PBE gives Pt2Mo-type MoNi2 (ε_biax = +1% in the (001) plane) a volume of 12.4 Å³ per atom.
PBEsol predicts that Au3Zn (space group Pm-3m) has a volume of 16.3 Å³ per atom. When Au3Zn (Cmce) is measured, the volume is 16.26 Å³/atom (diffraction).
r2SCAN predicts that Ir4Cd (space group R-3m, rhombohedral) (ε_biax = +1.5% in the (0001) plane) has a volume of 15.4 Å³ per atom.
LDA gives GeSc2Te4 (space group I-4m2, tetragonal) a volume of 27.4 Å³ per atom.
PBEsol predicts that ordered Sn0.25Si0.75C (space group R3m, rhombohedral) has a volume of 12.5 Å³ per atom.
PBEsol predicts that In2AlN3 (space group P-3m1, trigonal) has a volume of 11.1 Å³ per atom.
PBE+D3(BJ) predicts that ZrHf2S4Se2 (space group P3m1, trigonal) (ε_biax = +1% in the (0001) plane) has a volume of 22.9 Å³ per atom.
SevenNet-l3i5+D3(BJ) (machine-learned potential) gives KNbSe3 (space group R3m, rhombohedral) a volume of 27.2 Å³ per atom.
r2SCAN gives YScIn2N4 (space group Pm, monoclinic) (ε_biax = +1.5% in the (001) plane) a volume of 13.2 Å³ per atom.
PBE gives WMo3N2 (space group Imm2) (-0.8% biaxial strain in the (100) plane) a volume of 12.1 Å³ per atom.
PBE predicts that ScInN2 (space group P3m1) (+1.5% biaxial strain in the (0001) plane) has a volume of 15.6 Å³ per atom.
PET-OMAD-S (machine-learned potential) gives CuPt-ordered GaP0.5As0.5 (uniaxial strain ∥ [11-20]: +2%) a volume of 21.6 Å³ per atom.
PBEsol predicts that Sc5Al2N7 (space group C2/m, monoclinic) (ε_biax = -1% in the (001) plane) has a volume of 10.3 Å³ per atom.
PBE gives InGaBi2 (space group P3m1) a volume of 36.5 Å³ per atom.
PBEsol gives zirconium mononitride (space group P6_3/mmc, hexagonal) a volume of 11.8 Å³ per atom. Measurements on ZrN (Fm-3m) find a volume of 11.99 Å³/atom (diffraction).
PET-MAD-S 1.6 (machine-learned potential) predicts that PbSi4C5 (space group R3m, rhombohedral) has a volume of 11.9 Å³ per atom.
EAM (force field) predicts that Ti2W3 (space group Fmmm, orthorhombic) (ε_biax = -1.5% in the (010) plane) has a volume of 16.2 Å³ per atom.
PBE predicts that Ti6NbN7 (space group R-3m, rhombohedral) has a volume of 9.8 Å³ per atom.
PBE predicts that Er6Mn23C (space group Fm-3m) has a volume of 14.4 Å³ per atom.
PET-OMat-S (machine-learned potential) predicts that La2CoHfO6 (space group P4/mmm, tetragonal) has a volume of 13.2 Å³ per atom.
PBEsol gives In4GaAlN6 (space group Cm, monoclinic) (uniaxial strain ∥ [001]: -1%) a volume of 13.8 Å³ per atom.
PBEsol predicts that Nb5P6 (space group P63/mcm) (+0.75% biaxial strain in the (0001) plane) has a volume of 16.5 Å³ per atom.
PBE+rVV10L gives SnSi2 (space group P3m1, trigonal) a volume of 24.9 Å³ per atom.
PET-MAD-S 1.6 (machine-learned potential) gives Ga2AlN3 (space group P3m1, trigonal) a volume of 11.1 Å³ per atom.
PBEsol gives ZrWTe8 (space group P422, tetragonal) (ε_biax = +1% in the (110) plane) a volume of 29.3 Å³ per atom.
PET-OMAD-S (machine-learned potential) gives Al6N5P (space group P3m1, trigonal) a volume of 11.7 Å³ per atom.
r2SCAN gives GaAl2PAs2 (space group I-4m2) a volume of 22.0 Å³ per atom.
MACE-MPA-0 (machine-learned potential) predicts that ZrSn3O8 (space group P3m1, trigonal) has a volume of 30.6 Å³ per atom.
SevenNet-0 (machine-learned potential) predicts that ordered Ga0.8Al0.2As (space group Imm2, orthorhombic) (uniaxial strain ∥ [010]: +2.25%) has a volume of 24.0 Å³ per atom.
r2SCAN+D4 predicts that thulium monoantimonide (space group Fm-3m, cubic) has a volume of 29.6 Å³ per atom. In the lab, TmSb (Fm-3m) shows a volume of 29.65 Å³/atom (diffraction).
PET-OMat-S (machine-learned potential) predicts that ordered Ga0.5Al0.5N (space group P3m1, trigonal) has a volume of 11.2 Å³ per atom.
GFN1-xTB (tight binding) gives Al4P2AsSb (space group Pmm2, orthorhombic) (at 6 gigapascals) a volume of 20.6 Å³ per atom.